First-principles data

We ran GGA-PBE on a (0 1 0)-oriented WTiSi2 surface (space group P-6m2) (5.9-Å-thick slab) and found that its work function φ is 3.79 eV.
When CsZnBAs2O8 (space group P-1) is calculated with MACE-MPA-0 (machine-learned potential), the elastic Debye temperature θ_D is 250.4 K.
We ran PBE+D3(BJ) on SbSeI (space group Pnma) and found that its calculated E_gap is 1.31 eV. When it is measured, the band gap is 1.66 eV.
When the neutral point defect V_Zr in ZrTiN2 (space group P3m1) (pure-element reservoirs, 36-atom supercell) is calculated with r²SCAN, the defect formation enthalpy ΔH_f is 3.57 eV.